{"compound": "cubic Cs3AlF6", "space_group": "Fm-3m", "system": "+2% uniaxial strain along [111]", "method": "PBE", "calculated smallest direct gap [eV]": 6.237}
{"compound": "Nb3V3Sn2", "space_group": "R32", "method": "LDA", "remark": "without LO-TO splitting", "ω_max(Γ) [1/cm]": 241}
{"compound": "Be₂CLi₂S", "space_group": "P4mm", "method": "PBE+D3", "remark": "doubtful: it includes the strain energy of another functional's geometry", "formation energy per atom [eV/atom]": -0.52}
{"compound": "magnesite (CMgO₃)", "space_group": "R3̄c", "method": "PBE", "effective mass of electrons [m_e]": 1.17}
{"compound": "MgO₅Zn₄", "space_group": "Cm", "system": "+1% isotropic strain within the (100) plane", "experiment": "Zn0.8Mg0.2O (alloy, Fm-3m): smallest direct gap = 4.73 eV (film, abstract says band gap)", "method": "AM05", "calculated smallest direct gap [eV]": 1.183}
{"compound": "Mo₃W", "space_group": "P4/mmm", "system": "+1.5% isotropic strain within the (001) plane", "method": "PBEsol", "mean density of states in a window of roughly ±0.2 eV centred on EF [states/eV per atom]": 0.572, "mean carrier speed at the Fermi energy [10⁵ m/s]": 4.769, "E(ε) − E(0) [meV per atom]": 11.35, "average in-plane stress (σxx + σyy)/2 (tensile > 0) [GPa]": 7.830}
{"compound": "NiW", "space_group": "Pmm2", "system": "-0.5% biaxial strain in the (001) plane", "method": "PET-OMat-S (machine-learned potential)", "volume [A^3/atom]": 13.4}
{"compound": "AgF₃Li", "space_group": "R3c", "method": "PET-MAD-S 1.6 (machine-learned potential)", "formation energy per atom [eV/atom]": -2.01}
{"compound": "O₉Pb₃Ti₂Zr", "space_group": "Pmm2", "system": "+2% isotropic strain within the (001) plane", "method": "r2SCAN", "volume [A^3/atom]": 13.7}
{"compound": "NbO₅Ta", "space_group": "Pm", "system": "biaxially strained by +2% in the (001) plane, cell otherwise fixed", "method": "PET-MAD-S 1.6 (machine-learned potential)", "E(ε) − E(0) [meV per atom]": 16.48, "average in-plane stress (σxx + σyy)/2 (tensile > 0) [GPa]": 9.271}
{"compound": "TiVSiGe", "space_group": "Pmm2", "system": "+3.6% biaxial strain in the (001) plane", "method": "PBE", "remark": "doubtful", "lattice constant c [Å]": 4.469}
{"compound": "Mo₂N", "space_group": "I4₁/amd", "experiment": "formation enthalpy = -81.9 kJ/mol (at 298 K, by combustion calorimetry)", "method": "r2SCAN", "remark": "doubtful: it includes the strain energy of another functional's geometry", "formation energy per atom [eV/atom]": -0.33}
{"compound": "Co₃Ni₃Pt", "space_group": "R3m", "system": "uniaxial strain ∥ [0001]: +1%", "method": "PBEsol", "volume [A^3/atom]": 11.4}
{"compound": "C₂Mn₅ScSn₂", "space_group": "I4/mmm", "method": "MACE-MPA-0 (machine-learned potential)", "C44 [GPa]": 50.72}
{"compound": "BiSbS3", "system": "sheet", "method": "PBEsol", "formation energy per atom [eV/atom]": -0.32}
{"compound": "Be", "space_group": "P6₃/mmc", "experiment": "volume = 8.11 Å³/atom (diffraction)", "method": "PBEsol", "volume [A^3/atom]": 7.9}
{"compound": "YAlO3", "space_group": "R32", "method": "r2SCAN", "remark": "doubtful", "hole conductivity effective mass (directional harmonic mean) [m_e]": 1.742}
{"compound": "Ba₂O₆RuZr", "space_group": "P4/mmm", "method": "vdW-DF-C09", "magnetization M [μ_B/atom]": 0.03}
{"compound": "CO₂", "space_group": "C2", "system": "-1.5% isotropic strain within the (001) plane", "method": "HSE06@PBE", "calculated energy band gap [eV]": 10.22}
{"compound": "AsGaInP", "space_group": "P4̄m2", "method": "GFN1-xTB (tight binding)", "volume [A^3/atom]": 24.5}
{"compound": "C16 Al₂Cu", "system": "+1% isotropic strain within the (001) plane", "experiment": "unstrained Al2Cu (Al2Cu type, I4/mcm): band gap = 0 eV (a metal, no gap)", "method": "optB86b-vdW", "calculated energy band gap [eV]": 0.00}
{"compound": "Co₃Ge₃NbTa₂", "space_group": "Ima2", "method": "PBE", "magnetization M [μ_B/atom]": 0.18}
{"compound": "Co₃Ge₂Mn₃", "space_group": "Amm2", "method": "PBE", "unit-cell parameter a [Å]": 4.150, "b [Å]": 5.180, "lattice constant c [Å]": 8.750, "crystal density [g/cm3]": 8.596, "nearest-neighbor distance averaged over all atoms [Å]": 2.493}
{"compound": "Nb2WCrN4", "space_group": "Amm2", "system": "+2% biaxial strain in the (001) plane", "method": "PBEsol", "mean density of states in a window of roughly ±0.2 eV centred on EF [states/eV per atom]": 0.393, "spin polarization near the Fermi level [%]": 63.01, "maximum spin magnetic moment on a single atom [μB]": 1.612, "E(ε) − E(0) [meV per atom]": 17.23, "average in-plane stress (σxx + σyy)/2 (tensile > 0) [GPa]": 13.44}
{"compound": "Mg3CdF8", "space_group": "Pm-3m", "method": "PBE+D3", "volume [A^3/atom]": 11.3}
{"compound": "Re2S3Se", "space_group": "P3m1", "method": "LDA", "minimum optical phonon frequency ω_min at the Γ point (imaginary modes negative) [1/cm]": 32.05}
{"compound": "GeS₂SiZr₂", "space_group": "P4̄m2", "system": "biaxially strained by +1.6% in the (001) plane, cell otherwise fixed", "method": "BLYP", "E(ε) − E(0) [meV per atom]": 7.230, "average in-plane stress (σxx + σyy)/2 (tensile > 0) [GPa]": 3.872}
{"compound": "GeHfO₇Y₂", "space_group": "Cm", "system": "at 5 GPa", "method": "r2SCAN+rVV10", "remark": "doubtful", "hole conductivity effective mass (directional harmonic mean) [m_e]": 6.700}
{"compound": "cubic perovskite O₃PbSn", "method": "PBEsol", "remark": "without LO-TO splitting", "ω_max(Γ) [1/cm]": 677}
{"compound": "Au₂BaO₄Sn", "space_group": "P3̄m1", "method": "WC", "volume [A^3/atom]": 18.7}
{"compound": "Li3RuCo2O6", "space_group": "C2/m", "method": "r2SCAN", "maximum spin magnetic moment on a single atom [μB]": 2.550}
{"compound": "AuIn₄", "space_group": "Ccce", "system": "+4.5% [001]/[010] shear strain", "method": "MACE-MPA-0 (machine-learned potential)", "E(ε) − E(0) [meV per atom]": 0.396, "stress in shear [GPa]": 0.107}